## trigonal MgHgCdS3 (space group P3m1)
r2SCAN results
electron effective mass: 0.13 m_e

## hexagonal Zr4C2PSe (space group P-6m2)
HSE06 results
lowest optical phonon at the zone centre (negative if imaginary): 107.8 cm⁻¹

## monoclinic Pd3Se4 (space group C2/m), -1.5% uniaxial deformation along [100], cell otherwise fixed
HSE06 results
density of states within about 0.2 eV of the Fermi level: 0.334 states/eV per atom

## monoclinic C9H4BrN3S2 (space group P21/c)
r2SCAN+rVV10 results
remark: doubtful: it includes the strain energy of another functional's geometry
formation energy: 0.07 eV/atom

## orthorhombic Pt2GeSi (space group Pmma)
PBEsol results
lattice constant a: 4.898 Å
lattice constant b: 4.902 Å
lattice constant c: 5.009 Å
density: 13.56 g/cm³
mean distance to the nearest neighbour: 2.483 Å

## tetragonal Cu5Ag4 (space group I4/m)
WC results
remark: doubtful: it includes the strain energy of another functional's geometry
formation energy: 0.15 eV/atom

## cubic ScSn2TaO6 (space group Fm-3m)
BEEF-vdW results
remark: without LO-TO splitting
highest zone-center phonon: 826 cm-1

## ZnInPTe (space group R3m)
BLYP results
elastic constant C44: 20.26 GPa
Poisson's ratio (Hill average): 0.264
longitudinal speed of sound in a polycrystal: 3.987 km/s
transverse speed of sound in a polycrystal: 2.259 km/s
elastic Debye temperature: 240.3 K

## C6H6In2F2O4 (space group P-1), at 2 GPa
r2SCAN+D3(BJ) results
lattice constant a: 5.163 Å
lattice constant b: 5.188 Å
lattice constant c: 7.634 Å
density: 3.435 g/cm³
mean distance to the nearest neighbour: 1.227 Å
shortest distance from C to its first shell of neighbours: 1.084 Å

## tetragonal Ca2Rh (space group I4/mcm)
PBEsol results
density of states within about 0.2 eV of the Fermi level: 0.579 states/eV per atom
shear modulus (Hill average): 22.49 GPa
Young's modulus (Hill average): 58.41 GPa
energy relative to the Fm-3m structure: -123.5 meV/atom
Poisson's ratio (Hill average): 0.299
longitudinal speed of sound in a polycrystal: 4.372 km/s

## hexagonal Nb2CrB6 (space group P6/mmm)
rSCAN results
magnetic moment: 0.28 μB/atom

## rhombohedral Mg3Zn4Se7 (space group R3m)
PET-MAD-S 1.6 (machine-learned potential) results
remark: without LO-TO splitting
highest zone-center phonon: 340 cm-1

## V2Pt2S6TeSe (space group P1), spins ferromagnetic
r2SCAN results
computed band gap: 0.00 eV

## pyrochlore In2Si2O7, pressurized to 5 GPa
SCAN+rVV10 results
electron effective mass: 0.31 m_e

## LaY2Co2B2C3 (space group I4/mmm)
PBEsol results
magnetic moment: 0.09 μB/atom

## C7H5Cl2NO2 (space group P-1)
HSE06+D3(BJ) results
remark: doubtful
hole mass (harmonic mean over directions): 4.190 m_e

## rhombohedral Mg2Zn5S7 (space group R3m)
PET-OMAD-S (machine-learned potential) results
elastic constant C44: 20.14 GPa
Poisson's ratio (Hill average): 0.328
longitudinal speed of sound in a polycrystal: 5.428 km/s
transverse speed of sound in a polycrystal: 2.745 km/s
elastic Debye temperature: 336.9 K

## rhombohedral SrBi2S4 (space group R-3m)
LDA results
elastic constant C13: 40.35 GPa
elastic constant C33: 70.46 GPa
elastic constant C44: 44.28 GPa
Poisson's ratio (Hill average): 0.265

## cubic BaCaRuAlO6 (space group F-43m)
PBEsol results
remark: not the ground state
formation energy: -2.34 eV/atom

## trigonal Nb2Co4Si3 (space group P-3m1)
PBEsol+DMFT results
computed band gap: 0.00 eV

## Ba2TlSbO6 (space group Fm-3m), -4.5% biaxial strain in the (001) plane
HSE06 results
density: 8.226 g/cm³
mean distance to the nearest neighbour: 2.140 Å
shortest distance from Tl to its first shell of neighbours: 2.085 Å
longest distance from Tl to its first shell of neighbours: 2.371 Å
strain normal to the (001) plane: 4.057 %

## tetragonal Au3GaTe4 (space group I-42m)
r2SCAN+D3(BJ)-ATM results
volume: 29.6 Å³/atom

## LaScO3 (space group R-3c), on the lattice of LaAlO3
PBEsol results
lowest optical phonon at the zone centre (negative if imaginary): -127.0 cm⁻¹
mean electronic relative permittivity: 5.327
long-wavelength refractive index (mean over directions): 2.308
birefringence (extraordinary less ordinary index): -0.100
experiment: LaScO3 (Pnma): refractive index = 2.11 (film, ellipsometry at 400 nm)

## SrCaPd2O6 (space group Amm2), -0.8% uniaxial strain along [010]
PBEsol+DMFT results
largest lasting moment of a d shell in the paramagnet: 0.022 μB
largest instantaneous moment of a d shell: 1.115 μB